| crystal | space group | system | functional | remark | result | observed |
|---|---|---|---|---|---|---|
| hexagonal manganese boride (Mn2B3) | No. 194 | - | TPSS | - | density of states within about 0.2 eV of the Fermi level 0.502 states/eV per atom | - |
| monoclinic perchlorobenzene | No. 14 | - | r2SCAN+D3(BJ) | - | formation energy -0.2 eV per atom | formation enthalpy = -127.6 kJ/mol, or -0.1102 eV/atom (298 K, quoted from CRC Handbook) |
| 2H-tungsten(IV) selenide | - | shear strain of +3.38% between the [1-100] and [11-20] directions | PBEsol | - | calculated smallest direct gap 1.473 eV | unstrained WSe2 (2H, P63/mmc): smallest direct gap = 1.71 eV (77 K, A exciton transition energy, exciton binding not added) |
| trigonal strontium rhodium palladium oxide (SrRhPdO6) | No. 149 | - | r²SCAN | - | formation energy -1.2 eV per atom | - |
| TiMnV4Mo2 | Pmmn | -2.4% biaxial strain in the (001) plane | optPBE-vdW | - | density of states within about 0.4 eV of the Fermi level 1.088 states/eV per atom | - |
| Al6AsSb5 | Pmm2 | - | r²SCAN | - | electron effective mass 0.24 electron masses | - |
| triclinic C6H8N10O10 | No. 2 | -0.5% (001) biaxial strain | rVV10 | doubtful | hole mass (harmonic mean over directions) 2.650 m_e | - |
| BaSbAs | P21/m | +1% uniaxial strain along [001] | r²SCAN | - | longest distance from Sb to its first shell of neighbours 2.906 Å; mean transverse strain -0.257 % | - |